Calculated properties

Q: What does rSCAN give for hexagonal La2O2S?
A: The direction-averaged hole mass m_h (harmonic mean) is 1.452 mₑ.

Task: estimate the PBE result for hexagonal AsClInLi (No. 187).
Answer: mass per unit volume 3.356 g/cm^3, mean nearest-neighbor separation 2.617 Å, unit-cell parameter a 5.034 Å, unit-cell parameter c 5.235 Å and avg. NN distance at the As site (2 neighbors) 2.617 Å

Q: What does HSE06@PBE give for 2H-Te2W (No. 194) (+1.5% uniaxial strain along [1-100], other dimensions held)?
A: The calculated E_gap is 1.17 eV.
In experiments on Te2W (6-layer polytype, Pmn21), the band gap is 0.03 eV (film, doped, 2 layers, 10 K, ARPES).

Q: What does PBEsol give for rhombohedral Al2Cu4Pt (No. 160) (-1.6% uniaxial strain along [0001])?
A: The volume is 13.1 Å3/atom.

Task: estimate the PBE result for a sheet of Ge2SSe.
Answer: ionization potential (IP) 4.35 eV

Task: estimate the PBEsol result for tetragonal AlGa2P3 (No. 119) (+1% uniaxial strain along [100], other dimensions held).
Answer: mean nearest-neighbor separation 2.364 Å, distance from phosphorus to the closest atom in its first coordination shell 2.361 Å and maximum distance from P to its first-shell neighbors 2.373 Å

Task: estimate the PBEsol result for CaCdPb (P-62m) (-1% uniaxial strain along [1-100]).
Answer: density of states N(E) averaged over approximately E_F ± 0.2 eV 0.206 states/eV per atom, ΔE vs. the undeformed cell 0.540 meV per atom and tension-positive uniaxial stress -0.556 GPa

Task: estimate the EAM (force field) result for cubic Cu6NiPt (No. 225).
Answer: G_Hill 62.45 GPa, E_Hill 164.9 GPa, single-crystal elastic constant C11 198.5 GPa, single-crystal elastic constant C12 130.7 GPa and single-crystal elastic constant C44 93.94 GPa